Simulation summary

Task: estimate the DFT-PBEsol result for Co2MnSb (Fm-3m) (on the lattice of Co2MnGa).
Answer: average distance from each atom to its closest neighbor 2.439 Å and mean Sb-site bond distance (CN = 8) 2.439 Å

Task: estimate the DFT-PBEsol result for HfSnGe₂O₈ (I4̄, #82) (+0.8% uniaxial strain along [001]).
Answer: ΔE vs. the undeformed cell 0.360 meV atom⁻¹ and σ_uniaxial (tensile > 0) 1.741 GPa

Task: estimate the DFT-PBE result for galena (lead sulfide) (started as rocksalt).
Answer: average volume per atom 26.9 Å^3/atom
In the lab, it shows a volume of 26.15 Å³/atom (diffraction).

Q: What does PBE+D3(BJ) give for GaAl2N3 (P3m1) (P3m1 order with 17% unlike pairs) (remark: doubtful: it includes the strain energy of another functional's geometry)?
A: The enthalpy of formation is -1.30 eV/atom.

Task: estimate the PW91 result for a free-standing 2D crystal of iron selenide (FeSe) (-2% uniaxial strain along a shortest lattice vector) (remark: doubtful).
Answer: DOS within ~0.2 eV of EF 0.728 states/eV per atom

Q: What does DFT-PBE give for MoSSe (P6̄m2, #187)?
A: The calculated direct band gap is 0.839 eV.

Q: What does PET-OMAD-S (machine-learned potential) give for titanium dioxide (TiO₂) (P3₂21, #154) (+2.4% biaxial strain in the (0001) plane)?
A: The ΔE vs. the undeformed cell is 4.654 meV atom⁻¹ and the mean in-plane stress σ∥ (positive = tensile) is 1.663 GPa.

Task: estimate the BLYP result for SnSiO4 (P2) (remark: doubtful: it includes the strain energy of another functional's geometry).
Answer: enthalpy of formation -2.06 eV/atom

Task: estimate the GLLB-SC result for AgNCO (R3m, #160) (on the lattice of NaNCO).
Answer: orientationally averaged effective hole mass (harmonic average) 1.095 m_0

Task: estimate the WC result for CdZnSe2 (P3m1) (+1% biaxial strain in the (0001) plane, other dimensions held).
Answer: min. optical phonon freq. at Γ (imag. as negative) 41.14 cm-1

Q: What does DFT (LDA) give for Ta₂TiC₃ (Immm, #71) (remark: doubtful: it includes the strain energy of another functional's geometry)?
A: The enthalpy of formation is -0.79 eV/atom.

Task: estimate the EAM (force field) result for FePtNi₂ (F4̄3m, #216) (remark: without LO-TO splitting).
Answer: ω_max(Γ) 261 cm-1